Calculated properties

At the LAK level, HfPtS3Te in P3m1, #156 (using the TiPtS3Te cell parameters) shows a calculated E_g (direct) of 1.086 eV.

At the r²SCAN level, B-Ta2O5 in C2/c (+0.75% uniaxial strain along [100]) shows a calculated E_g (direct) of 3.742 eV. When unstrained Ta2O5 (Amm2) is measured, the band gap is 4.0 eV (powder, diffuse reflectance).

According to evGW@r²SCAN, ZnHfO3 in Amm2, #38 has a calculated E_g (direct) of 5.519 eV.

According to B3LYP, LuScO3 in R3m has a calculated E_g (direct) of 5.400 eV.

At the r²SCAN+D3(BJ) level, lithium tetraselenophosphate (Li3PSe4) in Pmn21, #31 ((010) in-plane biaxial strain of -2.4%) shows a calculated E_g (direct) of 2.286 eV.

At the r²SCAN level, Ag6AsPSe8 in Pm (remark: doubtful: the cells may differ in a second way, such as a distortion that only some of them made, so their differences needn't come from the stated change) shows a calculated E_g (direct) of 0.589 eV.

At the r²SCAN+D3(BJ) level, C4H8I4Sn in P-421c shows a calculated E_g (direct) of 3.356 eV.

According to HSE06, M-type LuTaO4 in C2/c (-1% biaxial strain in the (001) plane) has a calculated E_g (direct) of 5.746 eV, a m_h* (harmonic average over directions) of 1.693 m₀, a strain-induced change in total energy of 2.154 meV per atom and a mean in-plane stress σ_∥ (positive = tensile) of -2.853 GPa.

At the PBEsol level, TiMnO4 in P21/c, #14 shows a calculated E_g (direct) of 0.688 eV.

According to PBEsol+D3(BJ), KAgO2 in Pmmm has a calculated E_g (direct) of 1.221 eV.

According to DSH+SOC, GeSSe in Ima2, #46 (using the SiSSe cell parameters) has a calculated E_g (direct) of 3.214 eV.

At the PBEsol level, NaCuCdS2 in P3m1, #156 (remark: doubtful: the gap is so narrow that the bands may be crossed or inverted) shows a calculated E_g (direct) of 0.096 eV.